Calculated properties

1. MoN2Nb [R-3m]: PET-OMAD-S (machine-learned potential) (remark: doubtful: it relaxed to a cell whose proportions differ from the given one's by over 8%) volume 10.2 Å³/atom
2. Al2BaHfO6 [R32]: HSE06@PBE calculated band gap 5.02 eV
3. Hf2O8SiW [I-4m2]: r²SCAN (remark: doubtful: a missing or small moment may come from starting with too little spin, or none) density of states within about 0.4 eV of the Fermi level 0.418 states/eV per atom
4. BGaO3 [R-3c], on the lattice of InBO3: GGA-PBE lowest optical phonon at the zone centre (negative if imaginary) -78.98 cm⁻¹, mean electronic relative permittivity 4.407, long-wavelength refractive index (mean over directions) 2.099
5. BiSe [P2_1/c]: r2SCAN+D3(BJ) (remark: doubtful: it includes the strain energy of another functional's geometry) formation energy -0.21 eV/atom [measured: BiSe (P-3m1): formation enthalpy = -46.1 kJ/mol (298.15 K)]
6. PbSiCSn [P3m1]: GGA-PBE formation energy 0.63 eV/atom
7. Bi2FeO6Ru [R3], -2% biaxial strain in the (11-20) plane: GGA-PBEsol lattice constant c 13.02 Å, density 9.362 g/cm³, mean distance to the nearest neighbour 2.057 Å, shortest distance from Bi to its first shell of neighbours 2.329 Å, longest distance from Bi to its first shell of neighbours 2.479 Å, strain normal to the (11-20) plane 2.327 %
8. ZrHfTi2O8 [P-1], +2% biaxial strain in the (001) plane, other dimensions held: GGA-PBE calculated band gap 2.13 eV
9. MoSeTe [P-6m2], +1% biaxial strain in the (0001) plane: LDA volume 22.3 Å³/atom
10. B8CrFe [P2/m], +3% uniaxial strain along [100], other dimensions held: GGA-PBEsol density of states within about 0.2 eV of the Fermi level 0.239 states/eV per atom, energy relative to the unstrained cell 10.12 meV/atom, uniaxial stress, positive in tension 14.73 GPa
11. CsSb2 [Fd-3m]: PET-OMAD-S (machine-learned potential) volume 32.8 Å³/atom
12. cubic FeLaO3 [Pm-3m], at 4 GPa: LAK (remark: doubtful) largest spin moment on one atom 4.068 μB [measured: FeLaO3 (Pnma) at ambient pressure: ordered moment = 4 μB (for Fe, 290 K, neutron powder diffraction)]
13. In2SeS, sheet: GGA-PBEsol hole mass (harmonic mean over directions) 4.404 m_e, mean in-plane Young's modulus of the sheet 51.74 N/m
14. SrVBi2 [I4/mmm]: GGA-PBEsol volume 29.0 Å³/atom
15. Ba2BiO6Ta [R-3]: GGA-PBEsol density 8.118 g/cm³, mean distance to the nearest neighbour 2.164 Å, lattice constant a 6.075 Å, lattice constant c 14.60 Å, mean distance from the Bi site to its 6 nearest neighbours 2.339 Å
16. cubic SrF2 [Fm-3m], +1% biaxial strain in the (110) plane: GGA-PBEsol static dielectric constant 7.6 [measured: unstrained SrF2 (fluorite, Fm-3m): static permittivity = 6.3 (200 K)]